crystal	space group	experiment	functional	volume [Å³/atom]
LiKSiF₆	F-43m, no. 216	-	r²SCAN	12.2
AuThSi	P-6m2, no. 187	volume 21.81 Å³/atom (diffraction)	r²SCAN	22.3